Calculated properties

Within optB88-vdW, L12 NbRh3 is found to have a cell length a of 3.893 Å. Experiment gives NbRh3 (Pm-3m) a = 3.857 Å (diffraction).
EuAuSb (space group #194) was studied in DFT (LDA), where its cell length a equals 4.624 Å and its lattice parameter c equals 7.908 Å. In experiments on it, a = 4.669, c = 8.486 Å (Ni2In type, powder, X-ray diffraction).
Within vdW-DF3-opt2, SmBiW2O9 (space group Pnma) is found to have a cell length a of 32.558 Å, a length of lattice vector b of 5.687 Å and a lattice parameter c of 3.981 Å. In the lab, it shows a = 32.38, b = 5.664, c = 3.996 Å (293 K, diffraction, on the paper's own axes).
Ba2ZrS4 (space group #139) was studied in optB86b-vdW, where its cell length a equals 4.947 Å and its lattice parameter c equals 15.711 Å. In experiments on Ba2ZrS4 (I4/mmm), a = 4.854, c = 15.911 Å (single crystal, 100 K, single-crystal X-ray diffraction).